Simulation summary

At the DFT-PBE level, an atomically thin sheet of ZrSnS4 shows a length of lattice vector a of 3.683 angstrom, a b-axis lattice constant of 6.483 angstrom, an average nearest-neighbor distance of 2.574 angstrom, a thickness between the outermost atoms of 2.934 angstrom, a shortest bond length from S to its first coordination sphere of 2.569 angstrom and a d_max from S to its first coordination shell of 2.652 angstrom.
According to rVV10, monoclinic manganous bromide (space group C2/m) ((001) plane strained biaxially by +1.6%) (remark: doubtful) has a hole effective mass mh* harmonically averaged over directions of 1.339 m_e.
As measured, Co (Im-3m) has a = 2.827 Å (bcc). As measured, Co (α, hcp, P63/mmc) has a density of 8.9 g/cm³ (293 K). At the DFT-PBEsol level, bcc cobalt metal shows a ρ of 9.294 g/cm^3, an average nearest-neighbor distance of 2.391 angstrom, a length of lattice vector a of 2.761 angstrom and an avg. NN distance at the Co site (8 neighbors) of 2.391 angstrom.
According to DFT (LDA), hexagonal VBN2 (space group P-6m2) (remark: not the ground state; doubtful: it relaxed to a cell whose proportions differ from the given one's by over 8%) has a volume per atom of 9.5 Å^3/atom.
At the PET-MAD-S 1.6 (machine-learned potential) level, Cu2O (space group Pn-3m) (-1.5% uniaxial strain along [111]) shows an elastic strain energy of 0.140 meV/atom and a uniaxial normal stress (compression negative) of -0.278 GPa.
According to WC, monoclinic GaAlO3 (space group C2/m) (remark: doubtful: it includes the strain energy of another functional's geometry) has an E_f of -2.46 eV per atom.
According to DFT-PBEsol, monoclinic ordered Hf0.5Ti0.5O2 (space group C2/m) (+3% [010] uniaxial strain, lateral dimensions fixed) has an elastic strain energy of 11.20 meV/atom and a uniaxial normal stress (compression negative) of 9.591 GPa.
According to PET-OMat-S (machine-learned potential), tetragonal Fe5B2P (space group I4/mcm) (+4.5% (001) biaxial strain, out-of-plane dimension fixed) has an elastic strain energy of 47.39 meV/atom and a mean biaxial stress (tension positive) of 16.05 GPa.
According to DFT-PBE, hexagonal Co3In6Al3Ge (space group P63/mmc) has a net magnetization of 0.00 μB per atom.
According to DFT-PBEsol, MnFe2Ni9 (space group P4/mmm) has a length of lattice vector a of 3.496 angstrom, a unit-cell edge length c of 10.48 angstrom, a ρ of 9.007 g/cm^3, an average nearest-neighbor distance of 2.457 angstrom, a shortest bond length from Mn to its first coordination sphere of 2.472 angstrom and a d_max from Mn to its first coordination shell of 2.494 angstrom.
At the DFT-r2SCAN level, GaVC2 (space group Cm) (remark: doubtful: it includes the strain energy of another functional's geometry) shows an E_f of 0.25 eV per atom.
According to PET-OMat-S (machine-learned potential), TiTa2IrCo8 (space group Cm) (+2% biaxial strain in the (001) plane) has a volume per atom of 12.6 Å^3/atom.
At the DFT-PBEsol level, orthorhombic Ba2LaTaO6 (space group Pmm2) shows a ρ of 6.473 g/cm^3, an average nearest-neighbor distance of 2.130 angstrom, a length of lattice vector a of 4.047 angstrom, a b-axis lattice constant of 7.936 angstrom, a unit-cell edge length c of 5.517 angstrom and an avg. NN distance at the Ba site (6 neighbors) of 2.788 angstrom.
According to DFT-r2SCAN, tetragonal Ta2NbC2Si (space group I4mm) has a mean density of states in a window of roughly ±0.2 eV centred on EF of 0.227 states/eV per atom.
In the lab, unstrained AlSb (F-43m) shows a smallest direct gap of 2.22 eV (300 K). At the PBE+D3(BJ) level, wurtzite aluminium antimonide (space group P63mc) ((0001) plane strained biaxially by +0.75%) shows a calculated smallest valence-to-conduction band gap at the same k-point of 0.931 eV.
Experimentally, TlBiS2 (R-3m) at ambient pressure has a melting point of 1013 K. At the DFT-r2SCAN level, rhombohedral thallium bismuth disulfide (space group R-3m) (under 1.5 GPa pressure) shows a m.p. of 1165 K.